{"compound": "Ta2PtPd", "space_group": "#38", "method": "HSE06", "remark": "without LO-TO splitting", "ω_max(Γ) [cm⁻¹]": 207}
{"compound": "CoIn", "space_group": "#221", "method": "LDA", "remark": "without LO-TO splitting", "ω_max(Γ) [cm⁻¹]": 214}
{"compound": "BiSc3In2N6", "space_group": "#156", "method": "PET-OMat-S (machine-learned potential)", "remark": "without LO-TO splitting", "ω_max(Γ) [cm⁻¹]": 592}
{"compound": "Ta2O5", "space_group": "Cmmm", "system": "at 3 GPa", "method": "PET-OMAD-S (machine-learned potential)", "remark": "without LO-TO splitting", "ω_max(Γ) [cm⁻¹]": 852}
{"compound": "SnBiTe3", "space_group": "#148", "method": "rVV10", "remark": "without LO-TO splitting", "ω_max(Γ) [cm⁻¹]": 194}
{"compound": "Bi2TeO6", "space_group": "#68", "method": "MACE-MPA-0 (machine-learned potential)", "remark": "without LO-TO splitting", "ω_max(Γ) [cm⁻¹]": 702}
{"compound": "Hf2VMo2", "space_group": "#166", "method": "HSE06", "remark": "without LO-TO splitting", "ω_max(Γ) [cm⁻¹]": 229}
{"compound": "ordered SnS0.5Se0.25Te0.25", "space_group": "#8", "method": "PBEsol", "remark": "without LO-TO splitting", "ω_max(Γ) [cm⁻¹]": 191}
{"compound": "SbB4P3As2", "space_group": "#160", "system": "under 6 GPa", "method": "PBEsol", "remark": "without LO-TO splitting", "ω_max(Γ) [cm⁻¹]": 796}
{"compound": "Ba2Sn3O8", "space_group": "#12", "method": "SevenNet-l3i5 (machine-learned potential)", "remark": "without LO-TO splitting", "ω_max(Γ) [cm⁻¹]": 581}
{"compound": "HfVTi2S8", "space_group": "#156", "method": "rVV10", "remark": "without LO-TO splitting", "ω_max(Γ) [cm⁻¹]": 361}
{"compound": "β-germanium nitride", "system": "sheared by +1.2% between the [1-100] and [11-20] axes", "method": "r2SCAN", "remark": "without LO-TO splitting", "ω_max(Γ) [cm⁻¹]": 916, "experiment": "unstrained Ge3N4 (Fd-3m): highest zone-centre phonon 856 cm⁻¹ (powder, Raman spectroscopy)"}
{"compound": "TiMoGe", "space_group": "Pmm2", "method": "PBEsol", "remark": "without LO-TO splitting", "ω_max(Γ) [cm⁻¹]": 322}
{"compound": "Al6P2AsSb3", "space_group": "#156", "method": "r2SCAN+D3(BJ)", "remark": "without LO-TO splitting", "ω_max(Γ) [cm⁻¹]": 445}
{"compound": "ordered In0.75Ga0.25Se0.5S0.5", "space_group": "#160", "system": "+3% [11-20] uniaxial strain, lateral dimensions fixed", "method": "r2SCAN+D3(BJ)", "remark": "without LO-TO splitting", "ω_max(Γ) [cm⁻¹]": 282}
{"compound": "ordered Ge0.25Sn0.625Si0.125", "space_group": "#35", "method": "r2SCAN", "remark": "without LO-TO splitting", "ω_max(Γ) [cm⁻¹]": 343}